| formula | symmetry | system | method | theoretical band gap [eV] | measured |
|---|---|---|---|---|---|
| β-cristobalite-type germanium(IV) oxide | I-42d | - | HSE06 | 5.74 | GeO2 (rutile, P42/mnm): band gap 4.68 eV (10 K, optical absorption) |
| PtSi2V2 | P4/mbm | - | HSEsol+SOC | 0.00 | - |
| N5PRb2 | Fmmm | - | r²SCAN+D3(BJ) | 2.32 | - |
| wurtzite cadmium(II) telluride | P6_3mc | +0.75% biaxial strain in the (11-20) plane | HSE06 | 1.48 | CdTe (P63mc): band gap 1.47 eV (film, UV-Vis absorption) |
| Cu2TiZn | F-43m | - | HSE06 | 0.00 | - |
| As3PdZr2 | P-4m2 | - | PBEsol+DMFT | 0.00 | - |
| AlBa2Ga3Te8 | P-42m | - | r²SCAN+rVV10 | 1.10 | - |
| Cd2MgO6W | R3 | at 10 GPa | DD-RSH-CAM | 5.19 | - |
| LaBr2 | R3m | +2.4% biaxial strain in the (0001) plane | optB88-vdW | 0.00 | - |
| hexagonal Ga2S3 | P61 | - | HSE06 | 2.96 | Ga2S3 (monoclinic, Cc): band gap 3.05 eV (single crystal, 300 K, thermoreflectance) |
| Ag3CaGa | I4mm | on the lattice of BaAg3Ga | HSE06 | 0.00 | - |
| beryllium monoxide (BeO) | F-43m | - | LDA | 6.71 | BeO (P63mc): band gap 10.6 eV |
| Al2BiO8Sb | Immm | - | r²SCAN | 1.07 | - |
| Al2Ga3P3Sb2 | R3m | on the lattice of Ga3Al2P3As2 | HSEsol | 0.55 | - |
| HgGaAlS3Se | P1 | -2% biaxial strain in the (010) plane | r²SCAN | 1.96 | - |
| disilver telluride (Ag2Te) | Cmcm | - | evGW0@r²SCAN | 0.60 | Ag2Te (P21/c): band gap 0.06 eV |
| Cu2Ti | P6/mmm | - | HSEsol | 0.00 | - |
| C6Si5Zr | R3 | - | HSE06 | 1.96 | - |
| C4PtSi4Sn | P3m1 | - | r²SCAN | 0.00 | - |
| Pd2Tl3 | P-3m1 | - | SCAN | 0.00 | - |
| AuCl2HK4 | P2/m | - | r²SCAN0 | 4.42 | - |
| GeSi2Sn | Fmm2 | +1% uniaxial strain along [001] | OFR2 | 0.00 | - |
| Pb4S5Sn | I4/mmm | - | HSEsol | 0.22 | Pb0.8Sn0.2S (alloy, Pnma): band gap 1.22 eV (295 K, diffuse reflectance) |
| Cd2NiRh | P4/mmm | - | HSE06 | 0.00 | - |
| W3GeSi2 | P4/mmm | - | HSE06 | 0.00 | - |
| caesium triiodide (CsI3) | R-3m | - | HISS | 3.03 | CsI3 (Pnma): band gap 1.79 eV (single crystal) |
| BiCdSbTe | R3m | on the lattice of CdInSbTe | HSE06 | 0.49 | - |
| AuInSe2 | C2 | - | evGW0@PBEsol | 1.51 | - |
| Cl6NaRbTe | P312 | - | PBEsol | 3.15 | - |
| Au4SbSn | C2/m | - | r²SCAN | 0.00 | - |
| Cu2Ge4VZr | P4mm | on the lattice of NbVCu2Ge4 | HSE06 | 0.00 | - |
| AgRu2 | R32 | - | PBEsol+DMFT | 0.00 | - |